Simulation summary

## TaPtSe$_4$ in P2/m
RPA@r²SCAN results
remark: doubtful: the cell's symmetry or starting geometry may have kept it from a lower structure
energy relative to the P-3m1 order with 0% unlike pairs: 92.40 meV/atom

## Sr$_2$CaAsPO$_8$ in R3m
DFT-PBEsol results
volume: 13.0 Å³/atom

## Mn2Ag in I4/mmm
PBEsol+DMFT results
remark: not the ground state
theoretical band gap: 0.00 eV

## VPt$_5$Ag$_2$ in I4/mmm
HSEsol results
theoretical band gap: 0.00 eV

## Pd$_3$Co in P6$_3$/mmc
mBEEF results
density of states within about 0.2 eV of the Fermi level: 1.060 states/eV per atom
spin polarisation near the Fermi level: -74.72 %
largest spin moment on one atom: 2.271 μB
expt.: Pd3Co (phase not stated): ordered moment 1.92 μB (for Co, neutron diffraction)

## Na2CrO4 in R-3, -0.5% biaxial strain in the (0001) plane
DFT-r2SCAN results
static dielectric constant: 5.7

## Mg2LiCd3Cu2 in C222
DFT-r2SCAN results
volume: 17.2 Å³/atom

## tetrataenite (NiFe)
MACE-MPA-0 (machine-learned potential) results
remark: not the ground state
volume: 11.4 Å³/atom
expt.: volume 11.49 Å³/atom (diffraction)